Calculated properties

r2SCAN meta-GGA run on inverse perovskite Ba3PbO finished: formation energy = -1.61 eV per atom
optB86b-vdW run on rhombohedral bismuth triiodide, (10-17) slab finished: surface energy = 0.22 J/m²
r²SCAN+rVV10 run on HfPd (space group Pmma), (1 0 0) slab finished: work function = 4.03 eV
DFT (PBE) run on CsCl-type LaTl finished: density = 8.95 g/cm³, energy above competing phases = -36 meV/atom, cohesive energy = 3.54 eV/atom, states at Fermi level = 0.87 per eV per atom
r2SCAN meta-GGA run on Ca2PbF8 (space group C2/m) finished: net magnetic moment = 0.00 μB per atom
r2SCAN meta-GGA run on Cs3MgH5 (space group P4/mmm) finished: formation energy = -0.29 eV per atom
r²SCAN+rVV10 run on beryllium hydroxide (space group P-4m2), (0 0 1) slab finished: surface energy = 0.37 J/m²
DFT (PBE) run on CrB-type vanadium monoboride, (0 1 0) slab finished: surface energy = 3.77 J/m²
r2SCAN meta-GGA run on LiIrSe2 (space group P63/mmc) finished: density = 7.69 g/cm³, energy above competing phases = 75 meV/atom, cohesive energy = 4.13 eV/atom
r²SCAN+rVV10 run on B2 rubidium hydride finished: net magnetic moment = 0.00 μB per atom
r²SCAN+rVV10 run on ThCu2As2 (space group Pnma), no spin finished: formation energy = -0.77 eV per atom
r2SCAN meta-GGA run on CaYGe3 (space group Cmcm) finished: net magnetic moment = 0.00 μB per atom
the study of a defect (r²SCAN, against HSE06's band edges) run on CdSnO3 (space group Pnma), interstitial H finished: defect's formation energy in mid-gap, under the growth that favours it = -0.60 eV
r²SCAN+rVV10 run on cesium hafnium iodide (space group Fm-3m) finished: density = 5.16 g/cm³, energy above competing phases = -69 meV/atom, cohesive energy = 3.34 eV/atom
r2SCAN meta-GGA run on MnCu5Be2 (space group P4/mmm) finished: volume = 11.0 Å³ per atom
HSE06 defect energies with mass action run on MoSe2 doped to 10^20.6 cm⁻³ with niobium and grown at 1100 °C with the anion chemical potential a fraction 0.8 of the way from the anion-poor to the anion-rich limit (remark: an upper limit) finished: log10 of the compensating charge per cm³ = 12
Our DFT code (PBEsol) run on Si: silicon with 1 Cu, 1 Si and 2 H added, in charge state +1, structure 79ee6f finished: energy from the start = -0.59 eV
r²SCAN+rVV10 run on Ce3B2C3 (space group Cmmm) finished: density = 6.86 g/cm³, energy above competing phases = 82 meV/atom, cohesive energy = 6.51 eV/atom, states at Fermi level = 0.54 per eV per atom
HSE06 defect energies in mass action run on MoS2:P (15% WS2, [P] = 10^17.95 cm⁻³, growth temperature 650 °C, anion share 0.67) (remark: in holes, at the solubility limit) finished: log10 of the doping limit per cm³ = 16.23
VASP (PBE) run on {Ca8Lu4}[Mg4Sc3Al1](Si12)O48:Ce finished: lattice constant of the host = 12.160 Å, emission energy = 2.355 eV, vibrational width at 300 K = 218 meV
BEEF-vdW run on 2H-YCuO2 (space group P6_3/mmc) finished: formation energy = -2.45 eV per atom
Our DFT code (PBEsol) run on HfO2: monoclinic HfO2 with 2 Al added, and 2 Hf and 1 O removed, structure 68575a finished: energy from the start = -0.79 eV
r2SCAN meta-GGA run on K2CdP2O7 (space group C2/c) finished: volume = 13.9 Å³ per atom [experiment: volume 13.78 Å³/atom (diffraction)]
a learned potential, which relaxed it where DFT didn't run on Ca2Ir2I (space group P-6m2) finished: volume, as a learned potential alone relaxes it = 26.44 Å³ per atom, formation energy, as a learned potential alone relaxes it = -0.761 eV per atom, energy above rivals, as a learned potential alone relaxes it = 53 meV per atom